Simulation summary

With PW91, we obtain for TaVS<sub>5</sub> (No. 6) (remark: doubtful: it includes the strain energy of another functional's geometry) an E<sub>f</sub> of -0.67 eV atom⁻¹.
Calculations on Sm<sub>2</sub>Mn<sub>2</sub>Ni<sub>15</sub> (No. 166) with GGA-PBE yield an E<sub>f</sub> of -0.20 eV atom⁻¹.
With revPBE, we obtain for CuInC<sub>2</sub>O<sub>6</sub> (No. 148) (remark: doubtful: it includes the strain energy of another functional's geometry) an E<sub>f</sub> of -1.16 eV atom⁻¹.
Calculations on Lu<sub>4</sub>PN<sub>3</sub> (No. 221) with GGA-PBEsol yield an E<sub>f</sub> of -1.55 eV atom⁻¹.
With GGA-PBE, we obtain for a two-dimensional (2D) nanosheet of cadmium oxide (CdO) an E<sub>f</sub> of -0.72 eV atom⁻¹.
With GGA-PBE, we obtain for RhIr<sub>3</sub>O<sub>8</sub> (No. 10) an E<sub>f</sub> of -0.81 eV atom⁻¹.
With GGA-PBEsol, we obtain for InGaAl2Sb4 (Cm) (remark: doubtful: it includes the strain energy of another functional's geometry) an E<sub>f</sub> of -0.11 eV atom⁻¹.
With PET-MAD-S 1.6+D3(BJ) (machine-learned potential), we obtain for potassium bismuth sulfide (KBiS<sub>2</sub>) (No. 166) an E<sub>f</sub> of -1.04 eV atom⁻¹.
Calculations on breithauptite (nickel antimonide) with GGA-PBE (remark: doubtful: it includes the strain energy of another functional's geometry) yield an E<sub>f</sub> of -0.11 eV atom⁻¹. In the lab, it shows a formation enthalpy of -65.3 kJ/mol.
With MS2, we obtain for α-gallium oxide (No. 167) (remark: doubtful: it includes the strain energy of another functional's geometry) an E<sub>f</sub> of -1.88 eV atom⁻¹. When Ga2O3 (β, monoclinic, C2/m) is measured, the formation enthalpy is -1089.1 kJ/mol.
Calculations on SrAl<sub>2</sub>HfO<sub>6</sub> (No. 155) with GGA-PBEsol yield an E<sub>f</sub> of -3.11 eV atom⁻¹.
With GGA-PBE, we obtain for Ag<sub>2</sub>SeTe (No. 166) an E<sub>f</sub> of -0.01 eV atom⁻¹.
Calculations on Ga<sub>2</sub>AlBN<sub>4</sub> (No. 8) with MACE-MPA-0 (machine-learned potential) yield an E<sub>f</sub> of -0.70 eV atom⁻¹.
With SCAN, we obtain for WMoO<sub>6</sub> (No. 51) (ordered, space group Pmma, 67% unlike pairs) (remark: doubtful: it includes the strain energy of another functional's geometry) an E<sub>f</sub> of -2.17 eV atom⁻¹.
Calculations on SiGe<sub>5</sub>P<sub>8</sub> (No. 6) with r²SCAN (remark: doubtful: it includes the strain energy of another functional's geometry) yield an E<sub>f</sub> of 0.21 eV atom⁻¹.
Calculations on GeNiSi (No. 216) with PET-OMat-S (machine-learned potential) yield an E<sub>f</sub> of -0.23 eV atom⁻¹.
With PET-MAD-S 1.6 (machine-learned potential), we obtain for wurtzite SiGe an E<sub>f</sub> of 0.03 eV atom⁻¹.
With r²SCAN, we obtain for Sn<sub>3</sub>Ge<sub>3</sub>N<sub>8</sub> (No. 146) an E<sub>f</sub> of 0.13 eV atom⁻¹.
With PET-OMAD-S (machine-learned potential), we obtain for RuCuAl4 (P4/mmm) an E<sub>f</sub> of -0.27 eV atom⁻¹.
Calculations on In<sub>3</sub>Ga (No. 65) with PET-OMat-S (machine-learned potential) yield an E<sub>f</sub> of 0.02 eV atom⁻¹.
Calculations on ThGa (No. 166) with PET-OMat-S (machine-learned potential) (remark: doubtful: it relaxed to a cell whose proportions differ from the given one's by over 8%) yield an E<sub>f</sub> of -0.28 eV atom⁻¹.
With GGA-PBEsol, we obtain for TaZrTi2Si4 (Pmmm) an E<sub>f</sub> of -0.51 eV atom⁻¹.
Calculations on MnCoTe<sub>2</sub> (No. 164) with GGA-PBEsol (remark: doubtful: it relaxed to a cell whose proportions differ from the given one's by over 8%) yield an E<sub>f</sub> of -0.07 eV atom⁻¹.
With DFT-LDA, we obtain for BiTaBr<sub>8</sub> (No. 10) (remark: doubtful: it includes the strain energy of another functional's geometry) an E<sub>f</sub> of -1.06 eV atom⁻¹.
Calculations on Mg<sub>2</sub>CdZnO<sub>4</sub> (No. 38) with GGA-PBE yield an E<sub>f</sub> of -1.90 eV atom⁻¹.
With GGA-PBE, we obtain for Dy<sub>2</sub>Mn<sub>17</sub>C<sub>3</sub> (No. 166) an E<sub>f</sub> of -0.10 eV atom⁻¹.
Calculations on MgY<sub>2</sub>NiCd (No. 65) with revPBE yield an E<sub>f</sub> of -0.34 eV atom⁻¹.
With GGA-PBEsol, we obtain for nickel orthotellurate (Ni<sub>3</sub>TeO<sub>6</sub>) (No. 146) an E<sub>f</sub> of -0.89 eV atom⁻¹. When Ni3TeO6 (R3) is measured, the formation enthalpy is -1265 kJ/mol (powder, 298 K, transpiration vapour pressure).
With SevenNet-0 (machine-learned potential), we obtain for In4PAs3 (Cm) an E<sub>f</sub> of -0.22 eV atom⁻¹.
Calculations on Sr<sub>3</sub>TlMnO<sub>6</sub> (No. 15) with PBE+U yield an E<sub>f</sub> of -2.45 eV atom⁻¹.
Calculations on AlB<sub>5</sub>As<sub>6</sub> (No. 38) with r2SCAN+D3(BJ) (remark: doubtful: it includes the strain energy of another functional's geometry) yield an E<sub>f</sub> of 0.39 eV atom⁻¹.
Calculations on Al4N3As (P3m1) with PET-OMat-S (machine-learned potential) yield an E<sub>f</sub> of -0.94 eV atom⁻¹.